DFT results

GGA-PBE predicts that rhombohedral GeGa2Te4 (space group R-3m) (-1.5% uniaxial strain along [0001]) has a computed band-gap energy of 0.00 eV.
In experiments on Al7As4Sb3 (alloy, F-43m), the band gap is 1.64 eV (film, photocurrent spectrum). DFT-LDA gives rhombohedral Al7As4Sb3 (space group R3m) (+0.5% biaxial strain in the (0001) plane) a computed band-gap energy of 0.72 eV.
rev-vdW-DF2 predicts that TiWS3Se (space group P3m1) has a density of electronic states g(E) within roughly 0.4 eV on either side of the Fermi level of 0.297 states/eV per atom.
DFT-LDA predicts that orthorhombic Na2MgSe2 (space group Ibam) (+2.4% uniaxial strain along [001], other dimensions held) has a computed minimum direct energy gap of 2.042 eV.